Simulation summary

1. Hf2Sn3Se10 (C2/m): vdW-DF2 density of states within about 0.4 eV of the Fermi energy 0.270 states/eV per atom
2. C28H20N2O4 (C2/c, monoclinic), at 1.5 GPa: rVV10 cell volume per atom 8.7 Å³ per atom [measured: C28H20N2O4 (C2/c) at ambient pressure: volume 9.51 Å³/atom (123 K, diffraction)]
3. Hf5MoCo4 (P4/mmm): r2SCAN meta-GGA density of states within about 0.2 eV of the Fermi energy 0.572 states/eV per atom, spin polarization ratio near the Fermi energy 31.49 %, arithmetic mean of the Voigt and Reuss shear moduli 76.83 GPa, aggregate Young's modulus Y (VRH) 197.6 GPa, elastic stiffness coefficient c11 259.7 GPa, elastic stiffness coefficient c12 110.4 GPa
4. CsRb3Gd4Te8 (R-3m): HSE06 hybrid DFT computed E_gap 1.78 eV
5. ZrPd2Si3 (I4/mmm, tetragonal): MACE-MPA-0 (machine-learned potential) ΔEf -0.61 eV per atom
6. HfTiPd2Ni2Al2 (Pmn21, orthorhombic), +2% biaxial strain in the (001) plane, other dimensions held: DFT (PBEsol) density of states within about 0.4 eV of the Fermi energy 0.696 states/eV per atom, E(ε) − E(0) 11.90 meV atom⁻¹, average in-plane stress (tensile positive) 6.682 GPa
7. WCo5 (Cmmm, orthorhombic): v2-sregTM density of states within about 0.2 eV of the Fermi energy 1.025 states/eV per atom, spin polarization ratio near the Fermi energy -39.70 %, maximum spin magnetic moment on a single atom 1.307 μ_B
8. CsCl-type MgY: DFT-LDA compression modulus 46 GPa [measured: bulk modulus 42 GPa (Voigt average from measured stiffnesses)]
9. LaCN2Cl (P21/m, monoclinic), -3.6% biaxial strain in the (001) plane: DFT (PBEsol) effective mass of electrons 1.17 m_0
10. Y3Lu3Ta2O14 (C2): r2SCAN meta-GGA ΔEf -3.73 eV per atom
11. C2H6Se6 (P21/c, monoclinic), -1.5% uniaxial strain along [010], other dimensions held: rVV10 effective mass of electrons 1.25 m_0
12. MoNi7 (P-6m2): DFT (PBEsol) cell volume per atom 10.9 Å³ per atom
13. Au6In2Ag (C2/m, monoclinic): HSE06 hybrid DFT computed E_gap 0.00 eV
14. InAl7P2As6 (Pm): r2SCAN meta-GGA ΔEf -0.62 eV per atom
15. MgZrPd2 (P63/mmc, hexagonal): DFT (PBEsol) cell volume per atom 17.5 Å³ per atom
16. Na3CaYSe4 (P-43m): DFT (PBEsol) elastic stiffness coefficient c44 9.07 GPa, Poisson's ratio from the Hill-averaged bulk and shear moduli 0.380, aggregate compressional wave velocity VP 3.923 km/s, S-wave velocity of the polycrystalline material 1.726 km/s, θD from elastic constants 186.2 K
17. TaW3Co8 (P-4m2, tetragonal): HSE06 hybrid DFT net magnetization 1.46 μ_B/atom
18. TiCr2NbO8 (C222, orthorhombic), at 6 GPa: MS2 density of states within about 0.4 eV of the Fermi energy 0.153 states/eV per atom, spin polarization ratio near the Fermi energy 99.98 %, maximum spin magnetic moment on a single atom 2.388 μ_B
19. BaAl2TiO6 (R3, rhombohedral), R3 order with 33% unlike pairs: rigid-ion Morse (force field) cell volume per atom 13.9 Å³ per atom
20. TaV2 (Cmmm, orthorhombic): DFT (PBEsol) density of states within about 0.2 eV of the Fermi energy 1.588 states/eV per atom
21. SrTlO6Br (P312, trigonal): DFT-LDA elastic stiffness coefficient c33 95.34 GPa, elastic stiffness coefficient c44 38.40 GPa, Poisson's ratio from the Hill-averaged bulk and shear moduli 0.331, aggregate compressional wave velocity VP 4.767 km/s, S-wave velocity of the polycrystalline material 2.398 km/s, θD from elastic constants 331.8 K
22. Hf3Sn (P63/mmc, hexagonal), on the lattice of Ti3Sn: DFT (PBEsol) density of states within about 0.2 eV of the Fermi energy 0.650 states/eV per atom
23. CeNiSi (P63/mmc, hexagonal): SevenNet-0 (machine-learned potential) ΔEf -0.76 eV per atom
24. C9H8BrNO (P-1, triclinic), at 4 GPa: r2SCAN+D3(BJ) computed minimum direct band gap 3.003 eV